Calculated properties

Crystal, Space group, System, Theory, Volume per atom [A^3/atom], experimental value
gadolinium scandate, "P-3m1, No. 164", 4 + 4 superlattice, DFT (PBE), 12.8, GdScO3 (Pnma): volume 12.47 Å³/atom (diffraction)
ZrTiSiGe, "Pm, No. 6", -, DFT-LDA, 16.2, -
wurtzite aluminum antimonide, -, -, MACE-MPA-0 (machine-learned potential), 29.9, AlSb (F-43m): volume 28.86 Å³/atom (diffraction)
Mo4S3Se4Te, "P3m1, No. 156", -, DFT-LDA, 18.9, -
ZrTaMo, "Cmmm, No. 65", 1 + 1 superlattice, SevenNet-0 (machine-learned potential), 18.7, -
YAl2SiGe, P-3m1, 2 + 2 superlattice, PET-OMat-S (machine-learned potential), 20.6, -
In2AlGaP2As2, "Pm, No. 6", 3 + 3 superlattice, MACE-MPA-0 (machine-learned potential), 25.0, -
ScTaRu2, "Fm-3m, No. 225", -, SevenNet-l3i5 (machine-learned potential), 16.2, -
ScNbRuFe, "P4mm, No. 99", -, DFT (PBEsol), 14.9, -
B2 CrFe, -, 1 + 1 superlattice, MEAM (force field), 11.8, -
Sc2NbVSi4, "Pm, No. 6", 1 + 1 superlattice, DFT (PBE), 16.1, -
rocksalt magnesium sulphide, "Fm-3m, No. 225", -, DFT (PBEsol), 17.4, volume 17.61 Å³/atom (diffraction)
Nb2AsP, "Imm2, No. 44", -, PET-OMat-S (machine-learned potential), 17.0, -
AlGaN2, Pmc21, 1 + 1 superlattice, PET-OMAD-S (machine-learned potential), 10.9, -
CdHgO2, "P3m1, No. 156", -, SevenNet-l3i5 (machine-learned potential), 17.8, CdHgO2 (C2/m): volume 15.04 Å³/atom (diffraction)
Mg2Zn2S3Se, "Cm, No. 8", 2 + 2 superlattice, r2SCAN meta-GGA, 21.9, -